Calculations on tetragonal silver monoiodide (-1.5% biaxial strain in the (001) plane) with PBE+D3 yield a V/N of 31.5 A^3/atom. Measurements on unstrained AgI (P6mm) find a volume of 34.45 Å³/atom (diffraction).

Calculations on orthorhombic ditantalum pentoxide (#59) with SevenNet-0 (machine-learned potential) yield a V/N of 14.2 A^3/atom. Experiment gives Ta2O5 (Pmmm) a volume of 12.73 Å³/atom (diffraction).

With DFT-LDA, we obtain for ZrTa3Si4 (Pmmm) (on the lattice of NbTa3Si4) a density of electronic states g(E) within roughly 0.2 eV on either side of the Fermi level of 0.383 states/eV per atom.

Calculations on an isolated sheet of Bi2Te2S with PBE0@PBE yield an electron affinity of 4.12 eV.

With DFT-LDA, we obtain for tetragonal Ca2AsVO6 (#87) (remark: doubtful) a V/N of 11.1 A^3/atom.

Calculations on rhombohedral ordered In0.5Al0.5P0.5As0.5 (#160) (+6.75% shear strain between [1-100] and [0001]) with HSE06+D3(BJ) yield a computed E_gap of 1.33 eV.

With WC, we obtain for AuO2 (Fd-3m) (remark: doubtful) a density of electronic states g(E) within roughly 0.4 eV on either side of the Fermi level of 0.911 states/eV per atom.

Calculations on trigonal Ag2CuIn (#156) (+1.5% biaxial strain in the (0001) plane) with PET-MAD-S 1.6 (machine-learned potential) yield a strain energy per atom of 2.180 meV per atom and an average in-plane normal stress (+ tensile, − compressive) of 1.278 GPa.

With BLYP+D3(BJ), we obtain for α-anhydrous magnesium chloride (at 4 GPa) a lowest q = 0 optical phonon frequency ν_opt (minus sign if imaginary) of 181.2 cm^-1.

With rev-vdW-DF2, we obtain for beta-Hg2MoO4 (P21/c) (+1.6% uniaxial strain along [001]) a computed smallest valence-to-conduction band gap at the same k-point of 1.841 eV.

Calculations on trigonal AgCrTe2 (#164) with vdW-DF-cx yield a net spin moment of 0.77 μ_B/atom.

Calculations on CoPtNi2Si4 (Pm) (+0.8% uniaxial strain along [100]) with GFN1-xTB (tight binding) (remark: doubtful: it relaxed to a cell whose proportions differ from the given one's by over 8%) yield a strain energy per atom of 0.237 meV per atom and a uniaxial stress (+ tensile, − compressive) of 0.868 GPa.

Calculations on ZrTiO4 (C2/m) with DFT (PBEsol) yield a computed E_gap of 2.74 eV. Experiment gives ZrTiO4 (alloy, Pbcn) a band gap of 3.65 eV (diffuse reflectance at room temperature).

With MACE-MPA-0 (machine-learned potential), we obtain for orthorhombic Mn3B (#63) a bulk modulus of 225 GPa.

With MACE-MPA-0 (machine-learned potential), we obtain for orthorhombic GaTa (#65) a V/N of 16.8 A^3/atom.

Calculations on orthorhombic diniobium pentoxide (#25) with HSE06@PBE yield a computed E_gap of 3.31 eV. Experimentally, Nb2O5 (amorphous) has a band gap of 3.4 eV.